Compound  Space group  Case  Method  Remark  Result  expt.
MgGeO2  P4mm  -  LDA (VWN)  -  CBM effective mass 0.77 m_e  -
tin disulfide  Fd-3m  -  LDA  -  mean atomic volume 22 A^3/atom  -
CsNbF6  R-3  -  PBE  doubtful; without LO-TO splitting  highest-frequency Γ mode without LO–TO splitting 641 1/cm  -
SnSi3O8  R3m  -  LDA  -  mean atomic volume 19 A^3/atom  -
CdHgS2  P4/mmm  -  PBE  -  DOS within ~0.2 eV of EF 0.262 states/eV per atom; average Fermi velocity 4.862 10⁵ m/s; G_VRH 24.10 GPa; Hill-averaged Young's modulus 64.80 GPa; elastic stiffness coefficient c11 104.7 GPa; elastic stiffness coefficient c12 48.29 GPa  -
K2MgCrF6  I4/mmm  -  LDA+U  -  net spin moment 0.4 Bohr magnetons per atom  -
GdPr2NSe3  Pnma  -  PBE+U  -  formation enthalpy -2.1 eV/atom  -
Ni3Pt  C2/m  no spin  AM05  doubtful  DOS within ~0.4 eV of EF 1.953 states/eV per atom  -
Mn2Cr3LiO8  R-3m  -  PBE+U  -  formation enthalpy -2.2 eV/atom  -
SnMo3  P63/mmc  -  SevenNet-0 (machine-learned potential)  without LO-TO splitting  highest-frequency Γ mode without LO–TO splitting 202 1/cm  -
Co11Ti5  P4mm  +0.8% biaxial strain in the (100) plane  PBEsol  -  calculated Eg 0.0 eV  -
Ru3SnC  Pm-3m  -  PET-OMat-S (machine-learned potential)  -  mean atomic volume 14 A^3/atom  -
WSeTe  -  atomically thin sheet, on the lattice of TiSeTe  HSE06  -  calculated direct gap Eg,dir 1.155 eV  -
K3Sb  Fm-3m  at 2 GPa  PBE+D3  -  mean atomic volume 34 A^3/atom  K3Sb (P63/mmc) at ambient pressure: volume 42.02 Å³/atom (diffraction)
niobium dioxide  C2/m  -  WC  -  mean atomic volume 13 A^3/atom  NbO2 (I41/a): volume 11.72 Å³/atom (diffraction)
ZnSn3O4  Pmm2  +1% biaxial strain in the (001) plane  PBE0@PBE  -  calculated Eg 1.8 eV  -
Al2PAs  Pmn21  +1.6% biaxial strain in the (001) plane  PBEsol  without LO-TO splitting  highest-frequency Γ mode without LO–TO splitting 408 1/cm  -
β-Hg3K2Ge2S8  -  +1.5% uniaxial strain along [100]  PBEsol  -  E_strain 0.315 meV atom⁻¹; applied uniaxial stress (σ > 0 for tension) 0.292 GPa  -
RuNaO2  R-3m  -3% uniaxial strain along [0001]  PBE  -  lowest zone-centre optic mode frequency (negative when imaginary) 182.3 1/cm  -
NiFe2  I4/mmm  -  PBEsol  -  formation enthalpy 0.0 eV/atom  -
Zr2ScKO6  P4/mmm  -  PBE  -  mean atomic volume 14 A^3/atom  -
TiZrSrBaO6  Pmm2  +3% biaxial strain in the (001) plane  r²SCAN  doubtful  reciprocal of the direction-averaged inverse hole effective mass 1.570 m_e  -
antimony trisulfide  -  atomically thin sheet  PBE0@PBE  -  calculated direct gap Eg,dir 2.019 eV  -
ZrIn2N2S2  P-6m2  -  PBE  -  mean atomic volume 18 A^3/atom  -
Pb2Mg2TeSe3  R3m  -  PBE  -  reciprocal of the direction-averaged inverse hole effective mass 0.646 m_e  -
Sr2SnTiO6  Amm2  -  PBEsol  -  mean atomic volume 13 A^3/atom  -
Hf3ZrN2  Amm2  -  PET-OMAD-S (machine-learned potential)  -  formation enthalpy -1.4 eV/atom  -
manganese selenide  I-4m2  +1% biaxial strain in the (110) plane  LDA  -  calculated Eg 0.4 eV  unstrained MnSe (NaCl type, Fm-3m): band gap 2.5 eV
CuClBr  -  atomically thin sheet  HSE06  -  net spin moment 0.3 Bohr magnetons per atom  -
CdHgZn2Te4  R3m  -  PET-OMAD-S (machine-learned potential)  -  elastic stiffness coefficient c44 14.96 GPa  -
YGa2  P6/mmm  -  LDA  -  mean atomic volume 20 A^3/atom  volume 21.10 Å³/atom (diffraction)
Sc3InAlN5  R3m  -  PBE  -  mean atomic volume 11 A^3/atom  -